{"compound": "tetragonal ScCuS₂", "space_group": "P4̄m2", "experiment": "ScCuS2 (P3m1): band gap 2.05 eV (powder, diffuse reflection spectroscopy)", "method": "r2SCANh", "computed E_gap [eV]": 2.21}
{"compound": "stannite-type InMn₂CuSe₄", "system": "uniaxially strained by +1% along [110], zero transverse strain", "method": "PBEsol+DMFT", "computed E_gap [eV]": 0.99}
{"compound": "orthorhombic HgAg₂SiS₄", "space_group": "Pmn2₁", "system": "-4.5% equibiaxial strain in (001)", "method": "HSE06", "computed E_gap [eV]": 1.66}
{"compound": "GaB3N2P2", "system": "sheet, -2% uniaxial strain in its plane, at right angles to a shortest lattice vector", "method": "r2SCAN", "computed E_gap [eV]": 1.90}
{"compound": "monoclinic Sn₂InAu₆", "space_group": "C2/m", "method": "BLYP", "computed E_gap [eV]": 0.00}
{"compound": "tetragonal SnSrO₃", "space_group": "I4/mcm", "system": "at p = 3 GPa", "experiment": "SnSrO3 (Pnma) at ambient pressure: band gap 3.9 eV (powder, 295 K, UV-Vis-NIR reflectance)", "method": "DD-r2SCANH", "computed E_gap [eV]": 4.72}
{"compound": "monoclinic Zn₂Hg₄CdBeTe₈", "space_group": "Cm", "system": "at p = 4 GPa", "method": "WC", "remark": "doubtful: the gap is so narrow that the bands may be crossed or inverted", "computed E_gap [eV]": 0.09}
{"compound": "orthorhombic B₂PSb", "space_group": "Pmc2₁", "method": "CAM-B3LYP", "computed E_gap [eV]": 3.86}